DFT results

Task: estimate the DFT (r2SCAN) result for the Bi_S defect (6-fold site) in Mg₂RaS₃ (#71) (1 in 27).
Answer: lattice constant a 4.229 Å, lattice constant b 5.274 Å, lattice constant c 13.10 Å, mean distance from the doped site to its 2 nearest neighbours 2.737 Å and change in volume per atom 1.786 %

Q: What does hybrid DFT (HSE06) give for Sc substituting for Y in β-Y2Si2O7 (C2/m) (10% Sc)?
A: The lattice constant a is 6.829 Å, the lattice constant b is 8.942 Å, the lattice constant c is 4.728 Å, the mean distance from the doped site to its 6 nearest neighbours is 2.143 Å and the change in volume per atom is -1.334 %.

Task: estimate the DFT (r2SCAN) result for MgZrGa6 (P4/mmm).
Answer: lattice constant a 5.846 Å and lattice constant c 4.023 Å

Q: What does DFT (r2SCAN) give for NiV (#129)?
A: The lattice constant a is 2.946 Å and the lattice constant c is 5.437 Å.

Task: estimate the DFT (r2SCAN) result for a sheet of Hf2ZrSe6.
Answer: lattice constant a 3.783 Å, lattice constant b 19.64 Å and height between the outermost atoms 3.115 Å

Task: estimate the DFT (r2SCAN) result for the Al_Pt defect (5-fold site) in GaPt₂La (#62) (1 in 16).
Answer: lattice constant a 7.218 Å, lattice constant b 4.375 Å, lattice constant c 10.50 Å, mean distance from the doped site to its 5 nearest neighbours 2.695 Å and change in volume per atom -0.349 %

Task: estimate the DFT (r2SCAN) result for the Cd_Al defect (site 3 of 5) in Al₁₂Ga₃Zn (#123) (1 in 24).
Answer: lattice constant a 3.965 Å, lattice constant c 16.57 Å, mean distance from the doped site to its 12 nearest neighbours 2.890 Å and change in volume per atom 1.421 %

Q: What does DFT (r2SCAN) give for the Mg_Cu defect in CuYCaTe₃ (#63) (1 in 6)?
A: The lattice constant a is 4.261 Å, the lattice constant b is 14.29 Å, the lattice constant c is 11.43 Å, the mean distance from the doped site to its 4 nearest neighbours is 2.732 Å and the change in volume per atom is 1.174 %.

Q: What does hybrid DFT (HSE06) give for the Sn_Si defect (site 2 of 2) in kyanite (Al₂SiO₅) (1 in 4)?
A: The lattice constant a is 5.616 Å, the lattice constant b is 7.234 Å, the lattice constant c is 7.989 Å, the mean distance from the doped site to its 4 nearest neighbours is 1.907 Å and the change in volume per atom is 4.044 %.

Task: estimate the DFT (r2SCAN) result for Sc2ZrAl6 (P6/mmm).
Answer: lattice constant a 7.681 Å, lattice constant c 3.190 Å, density 3.495 g/cm³, mean distance to the nearest neighbour 2.712 Å and shortest distance between two atoms 2.559 Å

Q: What does DFT (r2SCAN) give for Ir₄LaCaAs₄ (#123)?
A: The lattice constant a is 4.044 Å, the lattice constant c is 11.84 Å, the density is 10.70 g/cm³, the mean distance to the nearest neighbour is 2.618 Å and the mean distance from As to its 4 nearest neighbours is 2.463 Å.

Task: estimate the DFT (r2SCAN) result for GaMo₄Se₈ (#119) (remark: doubtful: the cell's symmetry or starting geometry may have kept it from a lower structure).
Answer: lattice constant a 7.244 Å and lattice constant c 10.25 Å

Task: estimate the DFT (r2SCAN) result for Pb substituting for In in MnRh2In (Fm-3m) (1 in 8) (remark: not the ground state).
Answer: lattice constant a 6.262 Å, mean distance from the doped site to its 8 nearest neighbours 2.725 Å and change in volume per atom 0.597 %

Task: estimate the DFT (r2SCAN) result for the Zn_In defect in InPd₇ (#225) (1 in 4).
Answer: lattice constant a 7.870 Å, mean distance from the doped site to its 12 nearest neighbours 2.743 Å and change in volume per atom -1.175 %

Task: estimate the DFT (r2SCAN) result for the Al_Ta defect in tantalum pentoxide (Ta₂O₅) (#59) (12.5% Al).
Answer: lattice constant a 3.821 Å, lattice constant b 12.84 Å, lattice constant c 3.861 Å, mean distance from the doped site to its 6 nearest neighbours 1.906 Å and change in volume per atom -2.039 %

Task: estimate the DFT (r2SCAN) result for Ga substituting for Zn (next to 1 Se and 3 Te) in HgZn3SeTe3 (Amm2) (1 in 12).
Answer: lattice constant a 4.330 Å, lattice constant b 8.722 Å, lattice constant c 12.29 Å, mean distance from the doped site to its 4 nearest neighbours 2.692 Å and change in volume per atom 0.980 %

Task: estimate the DFT (r2SCAN) result for TiMoN (P4/nmm).
Answer: lattice constant a 3.059 Å, lattice constant c 7.595 Å, density 7.374 g/cm³, mean distance to the nearest neighbour 2.078 Å and shortest distance between two atoms 2.062 Å

Q: What does DFT (r2SCAN) give for the Sb_Ge defect (next to 2 Ge and 2 Si) in ordered Si₀.₅Ge₀.₅ (#146) (1 in 16)?
A: The lattice constant a is 9.645 Å, the lattice constant c is 5.915 Å, the mean distance from the doped site to its 4 nearest neighbours is 2.630 Å and the change in volume per atom is 1.496 %.

Q: What does DFT-PBEsol give for Ga₆Y (#125)?
A: The lattice constant a is 5.863 Å, the lattice constant c is 7.507 Å, the density is 6.528 g/cm³, the mean distance to the nearest neighbour is 2.562 Å and the shortest distance between two atoms is 2.420 Å.
As measured, it has a = 5.947, c = 7.549 Å (diffraction).

Task: estimate the DFT (r2SCAN) result for RuNi7 (Fm-3m).
Answer: lattice constant a 7.084 Å

Task: estimate the DFT (r2SCAN) result for the Ge_Sn defect in SnPbSSe (#166) (1 in 8) (remark: doubtful: the cells may differ in a second way, such as a distortion that only some of them made, so their differences needn't come from the stated change).
Answer: lattice constant a 4.271 Å, lattice constant c 41.23 Å and change in volume per atom 0.620 %

Task: estimate the DFT (r2SCAN) result for the Mn_Pd defect in InCuPdHf (#216) (1 in 8).
Answer: lattice constant a 6.459 Å, mean distance from the doped site to its 8 nearest neighbours 2.802 Å and change in volume per atom 0.048 %

Task: estimate the DFT (r2SCAN) result for the Na_Pb defect (site 1 of 4) in Sn₂Pb₄Se₅Te (#156) (1 in 12).
Answer: lattice constant a 4.349 Å, lattice constant c 21.44 Å, mean distance from the doped site to its 6 nearest neighbours 3.137 Å and change in volume per atom -1.916 %

Q: What does DFT (r2SCAN) give for the Sr_Cs defect in Cs₂Ge₃Te₅ (#12) (1 in 6)?
A: The lattice constant a is 16.93 Å, the lattice constant b is 4.535 Å, the lattice constant c is 11.24 Å, the mean distance from the doped site to its 11 nearest neighbours is 3.917 Å and the change in volume per atom is -2.914 %.